Computed values

crystal & space group & system & functional & remark & volume [A^3/atom] & measured \\
\hline
NaLiAl2O4 & C2/m, monoclinic & - & DFT (PBEsol) & - & 8.9 & - \\
BaSrTi2O6 & Cm & - & MACE-MPA-0+D3(BJ) (machine-learned potential) & - & 12.6 & - \\
ordered GaSe0.5S0.5 & Cm, monoclinic & - & PET-OMat-S+D3(BJ) (machine-learned potential) & - & 23.0 & - \\
Ni3Co3Sn2 & Pmm2, orthorhombic & - & DFT (PBE) & - & 13.0 & - \\
PbH2 & Pnma & - & vdW-DF-C09 & - & 15.8 & - \\
ordered HgSe0.5Te0.5 & P-4m2, tetragonal & - & Stillinger-Weber (force field) & - & 30.8 & - \\
ordered Sn0.5Ge0.5 & R3m, rhombohedral & - & MACE-MPA-0 (machine-learned potential) & - & 29.4 & - \\
PdCr2RuP4 & P-3m1, trigonal & - & MACE-MPA-0 (machine-learned potential) & - & 13.2 & - \\
KLaSn2O6 & P4/mmm, tetragonal & biaxially strained by +1% in the (110) plane & PET-OMat-S (machine-learned potential) & - & 14.1 & - \\
Pb3ZrSn2O9 & Amm2 & - & SevenNet-l3i5 (machine-learned potential) & - & 14.7 & - \\
vanadium monotelluride & Cmcm, orthorhombic & - & WC & doubtful: it relaxed to a cell whose proportions differ from the given one's by over 8% & 21.5 & VTe (P63/mmc): volume 20.61 Å³/atom (diffraction) \\
KMgBi & P4/nmm & - & LAK & - & 34.5 & - \\
AgNbS3 & R3, rhombohedral & ordered, space group R3, 75% unlike pairs & DFT (r2SCAN) & - & 21.0 & - \\
SrBeTiPb2 & P4/nmm, tetragonal & - & PET-OMat-S (machine-learned potential) & - & 24.9 & - \\
Ba2ScSbS6 & Fm-3m, cubic & - & PET-OMat-S (machine-learned potential) & - & 25.4 & - \\
gallium monosulfide & P6_3/mmc, hexagonal & starting model isostructural with NiAs & PBE+D3(BJ) & - & 17.8 & - \\
RhCo2 & P-6m2, hexagonal & - & MACE-MPA-0 (machine-learned potential) & - & 12.3 & - \\
Pd4PbSi & Pmmn & - & MACE-MPA-0 (machine-learned potential) & - & 16.8 & - \\
Hf3TiAl2C2 & P-3m1 & - & DFT (PBEsol) & - & 15.6 & - \\
GST225 & P1, triclinic & - & DFT (PBE) & - & 32.1 & - \\
Pb2FeNbO6 & P4/mmm & +0.8% biaxial strain in the (001) plane & DFT (PBEsol) & doubtful & 12.5 & - \\
FeSi-type ruthenium monosilicide & - & - & r2SCAN+rVV10 & - & 12.9 & - \\
WSSe & R3m, rhombohedral & - & PBE+D3(BJ) & - & 18.5 & - \\
orthorhombic germanium(II) sulfide & Pnma, orthorhombic & biaxially strained by +3.6% in the (100) plane & r2SCAN+rVV10 & - & 22.1 & unstrained GeS (Pnma): volume 20.48 Å³/atom (diffraction) \\